DFT results

trigonal LiBaInCl₆ in P312, no. 149 by PET-MAD-S 1.6 (machine-learned potential) => volume 27.9 Å^3/atom
tetragonal Ca₂RhN₂ in I4/mmm, no. 139 by r2SCAN meta-GGA => volume 15.8 Å^3/atom
trigonal Sc₂CuGa₃ in P3m1, no. 156 by r2SCAN meta-GGA => volume 17.2 Å^3/atom
LiLuTe2 in P-3m1 by PET-MAD-S 1.6 (machine-learned potential) => volume 27.4 Å^3/atom
monoclinic In₃Se₂S₂ in C2/m, no. 12 by r²SCAN+rVV10 => volume 23.5 Å^3/atom
RbLiSnCl6 in P312 by DFT (PBEsol) => volume 29.5 Å^3/atom
tetragonal Ti₄NiPt in P4/mmm, no. 123 by BEEF-vdW => volume 15.5 Å^3/atom
rhombohedral ZrTi₆SnSi₃ in R3m, no. 160 by r2SCAN meta-GGA => volume 16.8 Å^3/atom
monoclinic BaAgVTe₃ in P2₁/m, no. 11 by r2SCAN meta-GGA => volume 29.7 Å^3/atom
hexagonal Au₃Ag₂In₃ in P6₃/mcm, no. 193 by DFT (PBEsol) => volume 19.8 Å^3/atom
tetragonal Rb₃TcO₄ in I-42m, no. 121 by MACE-MPA-0 (machine-learned potential) => volume 22.3 Å^3/atom
orthorhombic YbCoO₃ by r2SCAN meta-GGA => volume 9.9 Å^3/atom [expt.: volume = 10.06 Å³/atom (diffraction)]
triclinic Co₂Pt₂Ni₃ in P-1, no. 2 by EAM (force field) => volume 11.8 Å^3/atom
tetragonal RuPtNi₂Al₂ in P4mm, no. 99 by PET-OMat-S (machine-learned potential) => volume 12.9 Å^3/atom
Ta4CrW3N4 in I4mm by r2SCAN meta-GGA => volume 12.1 Å^3/atom
orthorhombic Ti₅MoMn₆ in Immm, no. 71 by PET-OMat-S (machine-learned potential) => volume 13.2 Å^3/atom
L12 Pd3Fe in Pm-3m by EAM (force field) => volume 14.0 Å^3/atom
tetragonal Ti₂VGe₂ in P4/mbm, no. 127 by SevenNet-0 (machine-learned potential) => volume 15.7 Å^3/atom
monoclinic In₈AlGaP₆Sb₄ in C2, no. 5 by DFT (PBEsol) (remark: doubtful: it relaxed to a cell whose proportions differ from the given one's by over 8%) => volume 27.7 Å^3/atom
orthorhombic BaInGaO₄ in Imma, no. 74 by DFT (PBEsol) => volume 14.6 Å^3/atom
orthorhombic ZnTaNbN₄ in Imma, no. 74 by SCAN0 => volume 11.7 Å^3/atom
orthorhombic Hf₅ZrZn₂O₂ in Amm2, no. 38 by DFT (PBEsol) => volume 16.0 Å^3/atom
tetragonal Pb₂MoO₅ in I4mm, no. 107 by r²SCAN+rVV10 => volume 17.9 Å^3/atom [expt.: Pb2MoO5 (C2/m): volume = 17.19 Å³/atom (293 K, diffraction)]
monoclinic VCu₅ in P2/m, no. 10 by r2SCAN meta-GGA => volume 12.2 Å^3/atom